First-principles data

ordered Mg0.5Zn0.5O [P4/nmm]
functional: HSE06@PBE
theoretical minimum direct energy gap: 4.321 eV
observed: Mg0.5Zn0.5O (alloy, P63mc): band gap = 4.5 eV (film)

monoclinic HNaO
functional: DFT-PBEsol
theoretical minimum direct energy gap: 2.959 eV

Br4Ge [P-43m]
functional: rev-vdW-DF2
theoretical minimum direct energy gap: 1.953 eV

N4Si2Zr [Pm], under uniaxial strain of +2% in the [100] direction
functional: DFT-PBE
theoretical minimum direct energy gap: 2.251 eV

HfLi2Se6W [R3]
functional: mBJ
theoretical minimum direct energy gap: 0.621 eV

ordered CdSe0.5S0.5 [Pmn21], (001)-plane biaxial strain: +1.5%, cell clamped out of plane
functional: HSE06@PBE
theoretical minimum direct energy gap: 1.389 eV

Cd2Zn6SeS5Te2 [Cmm2]
functional: HSE06@PBE
theoretical minimum direct energy gap: 1.679 eV

BaO2Zr [R3m], under uniaxial strain of -3% in the [0001] direction
functional: LAK
theoretical minimum direct energy gap: 0.423 eV

Mg2O4Ti [Fd-3m], same cell size and shape as Mg2SiO4
functional: optB88-vdW
theoretical minimum direct energy gap: 4.786 eV

ordered Ga0.75Al0.25N [P3m1]
functional: HSE06@PBE
theoretical minimum direct energy gap: 3.647 eV
observed: Ga0.75Al0.25N (alloy, P63mc): band gap = 3.95 eV (film, 106 nm, 300 K, spectroscopic ellipsometry)

AgAsAuK4Sb [Cm], (001)-plane biaxial strain: +1.5%, cell clamped out of plane
functional: DFT-PBEsol
theoretical minimum direct energy gap: 1.177 eV

h-BN, under uniaxial strain of +0.8% in the [11-20] direction
functional: DFT (LDA)
theoretical minimum direct energy gap: 3.158 eV
observed: BN (hexagonal (h-BN), P63/mmc): smallest direct gap = 6.4 eV (film, 300 K, photocurrent spectroscopy)

Mo2Se3Te [P3m1]
functional: GW (G0W0 from PBE)
theoretical minimum direct energy gap: 1.458 eV
observed: Mo2Se3Te (alloy, P63/mmc): optical gap = 1.42 eV (1 layer, photoluminescence peak)

Nb2O5 [P21/m]
functional: HSE06@PBE
theoretical minimum direct energy gap: 4.796 eV
observed: Nb2O5 (orthorhombic T-phase, Pbam): band gap = 3.42 eV (powder, UV-vis spectroscopy)

Cd3Mg2O8Sn3 [C2]
functional: HSE06@PBE
theoretical minimum direct energy gap: 1.804 eV

Zn2HfSnO6 [R3], +1.6% biaxial strain in the (11-20) plane, other dimensions held
functional: PBE0@PBE
theoretical minimum direct energy gap: 5.068 eV